Computed values

Task: estimate the DFT-PBEsol result for trigonal S5SeSn3 (P3m1, No. 156).
Answer: calculated min. direct gap 1.224 eV

Task: estimate the optB88-vdW result for triclinic Au4Br3IS4 (P1, No. 1).
Answer: alloy formation enthalpy from the P-1 parent compounds AuSBr and AuSI 0.620 meV/atom

Task: estimate the r2SCAN+SOC result for orthorhombic Ir3Ru (Fmmm, No. 69).
Answer: electronic density of states near the Fermi level (within about 0.4 eV) 0.886 states/eV per atom

Q: What does DFT-HSE06 give for trigonal Au2Ca2PSb (P3m1, No. 156) (at 2 GPa)?
A: The electronic density of states near the Fermi level (within about 0.2 eV) is 0.044 states/eV per atom.

Task: estimate the PET-MAD-S 1.6 (machine-learned potential) result for rhombohedral AlIn4P4Sb (R3m, No. 160).
Answer: K_0 62 GPa

Q: What does optB88-vdW give for orthorhombic B2MoTa (Amm2, No. 38)?
A: The electronic density of states near the Fermi level (within about 0.2 eV) is 0.388 states/eV per atom and the average v_F is 5.485 10⁵ m/s.

In the lab, FeRh2Sn (I4/mmm) shows a saturation moment per atom of 0.925 μB.
Q: What does PBEsol+SOC give for tetragonal FeRh2Sn (I4/mmm, No. 139) (remark: not the ground state)?
A: The net magnetization is 0.00 μB/atom.

Task: estimate the DFT-r2SCAN result for monoclinic GaI4In2Na (P2/m, No. 10) (+1.5% uniaxial strain along [001]).
Answer: strain energy 0.378 meV/atom and uniaxial stress σ (positive in tension) 0.212 GPa